Computed values

crystal	space group	case	method	remark	result	experimental value
AgCdGaTe3	Cc	-	r2SCAN	-	formation enthalpy -0.4 eV atom⁻¹	-
Nb2TaN3	Immm	under 3 GPa pressure	r2SCAN	-	lattice parameter along the a axis 3.103 Å; unit-cell parameter b 4.389 Å; unit-cell edge length c 9.390 Å; volumetric mass density 10.62 g/cm^3; avg. NN distance r_NN 2.169 Å	-
Ge2Bi2Te5	P1	P1 order with 56% unlike pairs	r2SCAN	-	mean atomic volume 34 Å3/atom	-
ordered Hf0.5Ti0.5Fe2	P-3m1	-	r2SCAN	doubtful	stiffness matrix element C13 79.73 GPa; stiffness matrix element C33 282.9 GPa; stiffness matrix element C44 75.33 GPa; maximum spin magnetic moment on a single atom 2.593 μB; VRH Poisson's ratio 0.251; polycrystalline longitudinal sound velocity 5.470 km/s	-
Pd2Nb	Immm	-	HSE12s	-	mean atomic volume 15 Å3/atom	-
NiPtCoFe3	P4mm	-	r2SCAN	-	magnetic moment per atom 2.0 μB/atom	-
half-Heusler BiNiTb	-	-	LDA+U	-	magnetic moment per atom 2.0 μB/atom	-
Cd2SnS3	C2/m	Immm order	vdW-DF3-opt2	-	electronic DOS in a window of about ±0.4 eV centered on the Fermi energy 0.128 states/eV per atom	-
ZnKRbSe	F-43m	in the RbKZnTe lattice	DD-r2SCANH	-	theoretical band-gap energy 2.8 eV	-
CaAsO3	R-3	-	r2SCAN	-	formation enthalpy -2.1 eV atom⁻¹	-
ordered ZnS0.75Te0.125Se0.125	Pm	-	HSE06	-	theoretical minimum direct energy gap 2.894 eV; median photon energy hν for optical transitions 7.011 eV	-
calcium metavanadate (CaV2O6)	C2/m	-	r2SCAN	-	mean atomic volume 14 Å3/atom	-
Hf6VSb2	P-62m	+5.4% shear strain between [1-100] and [0001]	r2SCAN	-	electronic DOS in a window of about ±0.2 eV centered on the Fermi energy 0.744 states/eV per atom; strain energy 16.09 meV per atom; shear stress 4.514 GPa	-
Ag5PtNi3	Imm2	non-spin-polarized	vdW-DF-C09	doubtful: it includes the strain energy of another functional's geometry	total energy minus that of the run with ferromagnetic starting moments 3.41 meV per Ni atom	-
Cu6Co3TiZr2	Cmcm	-	MS-PBEl	doubtful: it includes the strain energy of another functional's geometry	energy relative to the ordered Fmmm structure -2.945 meV per atom	-
CuSc2Ge3	P-6m2	-	r2SCAN	-	bulk modulus K 90 GPa	-
C4S6	P21/c	biaxial ε_∥ = -1%, (010) plane	rVV10	-	hole effective mass (harmonic mean over directions) 1.730 m0; strain energy 0.146 meV per atom; average in-plane normal stress (+ tensile, − compressive) -0.121 GPa	-
CuV2	Fmmm	biaxial ε_∥ = +2.4%, (001) plane	WC	doubtful: the k-mesh, or the interpolation on it, may be too coarse	electronic DOS in a window of about ±0.2 eV centered on the Fermi energy 0.886 states/eV per atom	-
Fr2NaLiTe2	P-4m2	-	HSE06	-	average electron effective mass 0.21 m0	-
SnPb2S3	Pmmn	biaxial ε_∥ = -0.5%, (001) plane	r2SCAN	-	mean atomic volume 26 Å3/atom	-
ordered Cu2SnSe0.5S0.5Te2	Cm	-	PBEsol	-	electronic DOS in a window of about ±0.4 eV centered on the Fermi energy 0.262 states/eV per atom	-
BiSnHg	I4mm	-	PBEsol	-	electronic DOS in a window of about ±0.2 eV centered on the Fermi energy 0.465 states/eV per atom	-
MgMnGe	I4mm	-	r2SCAN	-	electronic DOS in a window of about ±0.2 eV centered on the Fermi energy 0.567 states/eV per atom; ⟨v_F⟩ 5.402 10⁵ m/s; spin polarisation near the Fermi level -53.75 %; maximum spin magnetic moment on a single atom 3.361 μB	MgMnGe (P4/nmm): ordered moment = 2.9 μB (powder, for Mn, 2 K, neutron diffraction)
Cu3BaO4	Cmmm	uniaxially strained by -2.25% along [100]	HSE06	doubtful	maximum spin magnetic moment on a single atom 0.644 μB	-
Al3Ga3Sb2PAs3	Cm	uniaxially strained by +1.5% along [100]	evGW0@PBEsol	-	theoretical band-gap energy 1.4 eV	-
C22H14N2	P21/c	under 4 GPa pressure	TASK	-	hole effective mass (harmonic mean over directions) 1.877 m0	-
PtLi2Br6	Fm-3m	-	HSE06	-	theoretical minimum direct energy gap 2.037 eV	-
Al3Cu2Co	P-3m1	in the PtCu2Al3 lattice	r2SCAN	-	electronic DOS in a window of about ±0.2 eV centered on the Fermi energy 0.311 states/eV per atom	-
ordered CoPSe0.75S0.25	R3	ε_biax = +3% in the (11-20) plane, all other strains zero	SCAN0	-	theoretical minimum direct energy gap 3.023 eV	-
Pt3PdSe8	R-3	biaxial ε_∥ = +0.8%, (0001) plane	HSE06	-	mean atomic volume 20 Å3/atom	-
ordered InSb0.2As0.8	I4/mmm	under 1 GPa pressure	HSE06	-	electronic DOS in a window of about ±0.2 eV centered on the Fermi energy 0.441 states/eV per atom	-
Zn3Pd2	P-3m1	biaxial ε_∥ = +1%, (0001) plane	LDA (VWN)	-	electronic DOS in a window of about ±0.2 eV centered on the Fermi energy 0.366 states/eV per atom	-